Calculated properties

formula & symmetry & system & theory & remark & result & experiment \\
\hline
MoAl & Pmma & - & DFT-r2SCAN & - & density of states within about 0.2 eV of the Fermi energy 0.535 states/eV per atom; average electron speed at the Fermi level 5.635 10⁵ m/s; intraband plasma frequency ω_p (isotropic average) 5.917 eV; product of resistivity and electron mean free path, averaged over directions 9.047 10⁻¹⁶ Ω m² & - \\
Al5N4As & I-4m2 & - & DFT-PBEsol & - & lowest optical phonon frequency at Γ (imaginary shown as negative) 96.21 1/cm & - \\
KAlSeTe & I212121 & +3.6% uniaxial strain along [010] & DFT-PBEsol & - & static dielectric constant 10.7 & - \\
Zn3CoN & P4/mmm & - & PET-OMat-S (machine-learned potential) & - & atomic volume 13.0 Å^3/atom & - \\
alpha-N & Pa-3 & - & PBEsol+D3 & - & atomic volume 19.6 Å^3/atom & - \\
HgTe & P42/mnm & - & DFT (LDA) & - & atomic volume 35.2 Å^3/atom & HgTe (F-43m): volume 34.01 Å³/atom (diffraction) \\
NiAs-type BaO & P63/mmc & - & vdW-DF2 & - & lowest optical phonon frequency at Γ (imaginary shown as negative) 73.83 1/cm & - \\
C40 TiSi2 & P6222 & - & PET-MAD-S 1.6 (machine-learned potential) & - & lowest optical phonon frequency at Γ (imaginary shown as negative) 148.3 1/cm & - \\
TiVSi & P4/nmm & +2% uniaxial strain along [100], other dimensions held & WC & - & calculated energy gap 0.00 eV & - \\
In2S2Se & Cc & - & DFT-PBEsol & - & hole effective mass m_h* harmonically averaged over directions 0.467 m₀; Voigt–Reuss–Hill shear modulus 13.05 GPa; Hill Young's modulus E_H 32.81 GPa; Poisson's ratio (Voigt–Reuss–Hill average) 0.257; longitudinal sound speed in the polycrystalline material 2.949 km s⁻¹ & - \\
Ag3SO4F & P-43m & -2% uniaxial strain along [110] & DFT-HSE06 & without LO-TO splitting & highest optical phonon frequency at Γ 1091 1/cm & - \\
Cd4SO3 & P-43m & - & PET-OMat-S (machine-learned potential) & - & Voigt–Reuss–Hill shear modulus 16.84 GPa; Hill Young's modulus E_H 47.15 GPa; maximum zone-centre phonon frequency ω_max of the modelled cell 397.6 1/cm; mixing energy relative to CdS and CdO in the F-43m structure 44.39 meV/atom; Poisson's ratio (Voigt–Reuss–Hill average) 0.400; longitudinal sound speed in the polycrystalline material 4.181 km s⁻¹ & - \\
Sr2OPo & P4/nmm & - & DFT (LDA) & - & atomic volume 26.3 Å^3/atom & - \\
ordered Mg0.25Cd0.25Hg0.5Se & P3m1 & - & DFT-r2SCAN & - & atomic volume 28.6 Å^3/atom & - \\
ordered GaP0.6Sb0.4 & I-4m2 & - & DFT-r2SCAN & - & calculated smallest valence-to-conduction band gap at the same k-point 0.641 eV & - \\
Li3PTe4 & I-42m & - & DFT-PBEsol & doubtful: it relaxed to a cell whose proportions differ from the given one's by over 8% & ε_∞ (isotropic average) 8.433; n_avg (long-wavelength limit, mean over directions) 2.904; lowest optical phonon frequency at Γ (imaginary shown as negative) 10.89 1/cm & - \\
Ta2V3Cu & R-3m & - & DFT-r2SCAN & without LO-TO splitting & highest optical phonon frequency at Γ 353 1/cm & - \\
Hf3SiC & Cmcm & - & DFT-PBEsol & without LO-TO splitting & highest optical phonon frequency at Γ 640 1/cm & - \\
In3Ga3P4Sb2 & P3m1 & - & DFT (LDA) & doubtful: it includes the strain energy of another functional's geometry & formation enthalpy -0.15 eV/atom & - \\
CaPb2SnTe4 & P4/mmm & -1.2% biaxial strain in the (001) plane & DFT-PBEsol & doubtful & static dielectric constant 116.5 & - \\
L12 AuTi3 & - & - & DFT-r2SCAN & - & formation enthalpy -0.26 eV/atom & - \\
In3GaAsSb3 & R3m & - & DFT-PBEsol & - & Voigt–Reuss–Hill shear modulus 23.03 GPa; Hill Young's modulus E_H 59.38 GPa; elastic modulus C11 80.80 GPa; elastic modulus C12 31.67 GPa; elastic modulus C13 27.21 GPa; elastic modulus C33 89.21 GPa & - \\
AgLi4NBr2 & R-3m & - & DFT-HSE06 & - & bulk modulus K 40 GPa & - \\
AlSb3Nb4O16 & P1 & - & DFT-r2SCAN & - & lowest optical phonon frequency at Γ (imaginary shown as negative) 55.38 1/cm; ε_∞ (isotropic average) 4.820; n_avg (long-wavelength limit, mean over directions) 2.195 & - \\